Computed values

KI (Fm-3m) by vdW-DF2 → enthalpy of formation -1.6 eV per atom [experiment: formation enthalpy = -78.3 kcal/mol (NaCl type, 298 K)]
Ti2AlC MAX phase (P6_3/mmc, no. 194) by PBE+D3 → G (polycrystalline average) 124 GPa, polycrystalline elastic modulus E 291 GPa, effective isotropic Poisson ratio 0.175, elastic tensor component C11 323 GPa, elastic tensor component C12 66.4 GPa, elastic tensor component C13 67.1 GPa [experiment: shear modulus = 118.8 GPa (300 K, resonant ultrasound spectroscopy), Young's modulus = 277 GPa (polycrystal, ultrasonic speeds of sound), Poisson's ratio = 0.169 (300 K, resonant ultrasound spectroscopy)]
AlB2-type HfB2 (P6/mmm, no. 191) by revTPSS → average volume per atom 10 A^3/atom [experiment: volume = 9.90 Å³/atom (diffraction)]
Ag5SbS4 (Cmc2_1, no. 36) by B3LYP (remark: it relaxed far from the starting structure) → average volume per atom 26 A^3/atom [experiment: volume = 20.80 Å³/atom (diffraction)]
NaBrO3 (P2_13, no. 198) by DFT (LDA) → optical permittivity ε_opt 3.10
Mn4Nb2O9 (manganese niobium oxide) (P-3c1, no. 165) by DFT-HSE06 → static dielectric constant ε0 19 [experiment: static permittivity = 16 (at microwave frequency)]
RbCu2VS4 (Ama2) by DFT-PBEsol → average volume per atom 22 A^3/atom [experiment: volume = 22.71 Å³/atom (293 K, diffraction)]
β-LiGaO2 by HSEsol → G (polycrystalline average) 51.7 GPa, polycrystalline elastic modulus E 132 GPa, effective isotropic Poisson ratio 0.275, elastic tensor component C11 186 GPa, elastic tensor component C12 74.7 GPa, elastic tensor component C13 58.5 GPa